First-principles data

Q: What does TASK give for CdCu₂GeSe₃Te in No. 8?
A: The conduction-band effective mass is 0.08 m_0.

Q: What does PET-MAD-S 1.6 (machine-learned potential) give for MgCu₂Au in No. 119 (remark: without LO-TO splitting)?
A: The maximum zone-center phonon frequency (no LO-TO splitting) is 286 cm^-1.

Task: estimate the LAK result for CrTa₃Zr₂ in No. 166.
Answer: calculated bandgap energy 0.00 eV

Q: What does AM05 give for In5Ga2As7 in R3m (remark: doubtful: it includes the strain energy of another functional's geometry)?
A: The ΔEf is -0.22 eV atom⁻¹.

Q: What does PBEsol give for Ru₄YSi₆ in No. 121 (-3% axial strain in the [110] direction)?
A: The volume per atom is 15.7 Å³/atom.

Task: estimate the HSE06+D3(BJ) result for 1T-palladium diselenide.
Answer: near-Fermi-level density of states (DOS, window half-width ≈ 0.2 eV) 0.306 states/eV per atom, mean carrier speed at the Fermi energy 5.950 10⁵ m/s, G_VRH 38.87 GPa, VRH Young's modulus 101.4 GPa, elastic constant C11 180.8 GPa and elastic constant C12 69.52 GPa

Q: What does SevenNet-l3i5 (machine-learned potential) give for Al₂Fe₃Mn in No. 164?
A: The minimum optical phonon frequency ω_min at the Γ point (imaginary modes negative) is 100.3 cm^-1.

Task: estimate the PBEsol+DMFT result for CrRbF₃ in No. 12.
Answer: long-time d-shell moment in the paramagnet (maximum over sites) 3.933 μB and max. d-shell μ_inst 3.958 μB

Task: estimate the rev-vdW-DF2 result for SrGe₂P₂ in No. 166 (-1.5% axial strain in the [0001] direction).
Answer: volume per atom 22.0 Å³/atom

Task: estimate the r²SCAN+D3(BJ) result for C₂H₈IN in No. 12.
Answer: hole eff. mass (directional harmonic avg.) 1.701 m_0

Q: What does PET-OMAD-S (machine-learned potential) give for potassium molybdate(VI) in No. 227?
A: The volume per atom is 17.3 Å³/atom.
In the lab, K2MoO4 (C2/m) shows a volume of 18.21 Å³/atom (diffraction).

Task: estimate the PBEsol result for Ba3Cu6SiGe2 in C2/m (+0.75% biaxial strain in the (001) plane).
Answer: volume per atom 21.4 Å³/atom

Q: What does PBEsol give for tetragonal CaTiO3 in I4/mcm (+1.5% uniaxial strain along [110]) (remark: without LO-TO splitting)?
A: The maximum zone-center phonon frequency (no LO-TO splitting) is 825 cm^-1.

Task: estimate the LDA result for Mo₂W₂SSe₇ in No. 156 (ε_biax = +0.5% in the (0001) plane).
Answer: conduction-band effective mass 0.68 m_0

Task: estimate the LDA result for CuPt₄Fe₃ in No. 123.
Answer: near-Fermi-level density of states (DOS, window half-width ≈ 0.2 eV) 0.689 states/eV per atom, spin polarisation in the vicinity of the Fermi level -21.23 % and maximum local spin moment 2.732 μB

Q: What does SevenNet-0 (machine-learned potential) give for Ga₄Pd₂Cu₂Y₃ in No. 8 (ε_biax = +4.5% in the (001) plane)?
A: The volume per atom is 19.3 Å³/atom.